Simulation summary

alpha-tungsten monoboride, (110) surface, 4.4 Å slab / vdW-DF / work function 4.68 eV
Al₄Ni₃ [C2/m, No. 12], (001) surface, 13.6 Å slab / vdW-DF2 / work function 4.23 eV
Sn₂Si₃C₂Ge₃ [R3m, No. 160], (112̄0) surface, 7.4 Å slab / DFT (r2SCAN) / work function 4.52 eV
Cu₂Co₃ [Immm, No. 71], (001) surface, 12.6 Å slab / vdW-DF-cx / work function 4.30 eV
TiZrC₂ [Pmmn, No. 59], (010) surface, 4.5 Å slab / DFT (PBEsol) / work function 3.39 eV
cubic tantalum carbide, (110) surface, 9.5 Å slab / DFT (PBE) / work function 3.97 eV; vs expt.: TaC (Fm-3m): work function = 3.8 eV
V₂F₃Br₃, two-dimensional structure / r²SCAN+rVV10 (remark: doubtful) / work function 6.12 eV
GaInP₂ [R3̄m, No. 166], (112̄0) surface, 5.7 Å slab / DFT (PBE) / work function 4.72 eV
VTi₄N₅ [Immm, No. 71], (001) surface, 14.8 Å slab / DFT (r2SCAN) / work function 3.03 eV
gallium selenide, Si_Ga defect in a sheet, 1/18 substitution / DFT (PBE) (remark: doubtful) / work function 3.88 eV
Co3Pd [Imm2], (100) surface, 5.1 Å film / DFT-LDA / work function 4.49 eV
NbTi₅ [Cm, No. 8], (010) surface, 5.7 Å slab / DFT (r2SCAN) / work function 3.40 eV
Al₅Nb [P6₃22, No. 182], (101̄0) surface, 4.3 Å slab / DFT (PBE) / work function 4.14 eV
β-tungsten diphosphide, (010) surface, 16.7 Å slab / DFT (PBE) / work function 4.99 eV
tellurium, (0001)-oriented slab, ~12 Å thick, outermost Te replaced by Se / r²SCAN+D3(BJ) (remark: doubtful) / work function 5.99 eV
TlNi₂S₂, (101)-oriented slab, slab thickness of about 7 Å / HSE03 (remark: doubtful: this k-mesh is coarse for a metal) / work function 5.03 eV
tantalum nitride [P6₃/mmc, No. 194], (101̄0) surface, 5.1 Å slab / DFT (PBE) / work function 4.42 eV; vs expt.: TaN (phase not stated): work function = 4.3 eV (film, approximate, gate metal)
AlCuAg [P3m1, No. 156], (112̄0) surface, 4.2 Å slab / RPBE / work function 4.32 eV
AlZrN₂ [P3̄m1, No. 164], (101̄0) surface, 5.2 Å slab / BLYP / work function 3.67 eV
PbSn₂Si [P2₁/m, No. 11], (010) surface, 6.7 Å slab / DFT (r2SCAN) / work function 4.62 eV
BiAgS [Pnma, No. 62], (010) surface, 8.8 Å slab / vdW-DF / work function 4.47 eV
cobalt aluminide [R3̄m, No. 166], (112̄0) surface, 9.4 Å slab / DFT (PBEsol) / work function 4.20 eV
MoVGe₄ [P2₁/m, No. 11], (010) surface, 3.4 Å slab / DFT (PBE) / work function 4.44 eV
germanium diselenide [P3̄m1, No. 164], two-dimensional structure, 1L / DFT (PBE) (remark: doubtful) / work function 5.59 eV
L10 FeNi, (110) surface, 5.2 Å slab / DFT (PBEsol) / work function 4.78 eV
MoW₂Si₆ [C222, No. 21], (001) surface, 19.8 Å slab / PW91 / work function 4.23 eV
iridium oxide, (100)-oriented slab, ~11 Å thick, outermost O replaced by S / DFT (PBE) / work function 5.35 eV
indium monotelluride-II, (110) surface, 11.1 Å slab / DFT (PBE) / work function 4.40 eV
MoWGe₂Si₂ [Amm2, No. 38], (010) surface, 4.6 Å slab / DFT (PBE) / work function 4.44 eV
Au₄V [I4/m, No. 87], (110) surface, 9.0 Å slab / DFT (PBEsol) / work function 4.99 eV
tetragonal lanthanum dicarbide [I4/mmm, No. 139], (110) surface, 5.6 Å slab / DFT (PBE) / work function 2.21 eV
1T-tantalum disulfide [P3̄m1, No. 164], two-dimensional structure, 4-layer stack / rev-vdW-DF2 / work function 5.31 eV; vs expt.: TaS2 (P-3m1): work function = 5.2 eV